DFT results

DFT-PBEsol gives Hf$_3$TaCN$_3$ (#71) (remark: without LO-TO splitting) a maximum zone-center phonon frequency (no LO-TO splitting) of 627 cm⁻¹. r²SCAN+D4 predicts that LiBaSeH (P4/nmm) (remark: without LO-TO splitting) has a maximum zone-center phonon frequency (no LO-TO splitting) of 725 cm⁻¹. DFT-HSE06 gives Ta$_2$NbAsP$_2$ (#38) (-3% strain along [001], no Poisson relaxation) (remark: without LO-TO splitting) a maximum zone-center phonon frequency (no LO-TO splitting) of 398 cm⁻¹. DFT-HSE06 predicts that Cd$_3$SnSe$_4$ (#121) (keeping the Cd$_3$ZnSe$_4$ lattice) (remark: without LO-TO splitting) has a maximum zone-center phonon frequency (no LO-TO splitting) of 221 cm⁻¹. PET-OMat-S (machine-learned potential) predicts that Ti$_2$CuAl$_9$ (#164) (remark: without LO-TO splitting) has a maximum zone-center phonon frequency (no LO-TO splitting) of 362 cm⁻¹. DFT-r2SCAN predicts that cubic manganese hexafluorozirconate (#225) (remark: without LO-TO splitting) has a maximum zone-center phonon frequency (no LO-TO splitting) of 640 cm⁻¹. DFT (LDA) gives 4H-tin(IV) sulfide (#186) (+1.8% [0001]/[1-100] shear strain) (remark: without LO-TO splitting) a maximum zone-center phonon frequency (no LO-TO splitting) of 354 cm⁻¹. As measured, unstrained SnS2 (P-3m1) has a highest zone-centre phonon of 339 cm⁻¹ (single crystal, room-temperature far-infrared reflectivity). DFT-PBEsol gives černýite (CCdTS) (remark: without LO-TO splitting) a maximum zone-center phonon frequency (no LO-TO splitting) of 338 cm⁻¹. PET-MAD-S 1.6 (machine-learned potential) predicts that Nb7Mo (I4/mmm) (remark: without LO-TO splitting) has a maximum zone-center phonon frequency (no LO-TO splitting) of 197 cm⁻¹. DFT-r2SCAN predicts that AuGeAs2 (C2/m) (+3% biaxial strain in the (100) plane, other dimensions held) (remark: without LO-TO splitting) has a maximum zone-center phonon frequency (no LO-TO splitting) of 248 cm⁻¹. DFT-PBEsol predicts that YAu$_2$Si$_2$ (#139) (keeping the YCu$_2$Si$_2$ lattice) (remark: without LO-TO splitting) has a maximum zone-center phonon frequency (no LO-TO splitting) of 654 cm⁻¹. PBE0 predicts that wurtzite gallium(III) nitride (+3% equibiaxial strain in (10-10), other strain components zero) (remark: without LO-TO splitting) has a maximum zone-center phonon frequency (no LO-TO splitting) of 654 cm⁻¹. Measurements on unstrained GaN (P63mc) find a highest zone-centre phonon of 692 cm⁻¹ (300 K, inelastic x-ray scattering). DFT-PBEsol predicts that YTeF (#186) (keeping the YSeF lattice) (remark: without LO-TO splitting) has a maximum zone-center phonon frequency (no LO-TO splitting) of 313 cm⁻¹. DFT-HSE06 predicts that L12 PtPd$_3$ (#221) (-2% (001) biaxial strain) (remark: without LO-TO splitting) has a maximum zone-center phonon frequency (no LO-TO splitting) of 227 cm⁻¹. DFT-PBEsol predicts that Li$_2$GeI$_4$ (#12) (keeping the Li$_2$SnI$_4$ lattice) (remark: without LO-TO splitting) has a maximum zone-center phonon frequency (no LO-TO splitting) of 290 cm⁻¹. AM05 gives Ag3Al (Cmmm) (remark: without LO-TO splitting) a maximum zone-center phonon frequency (no LO-TO splitting) of 238 cm⁻¹.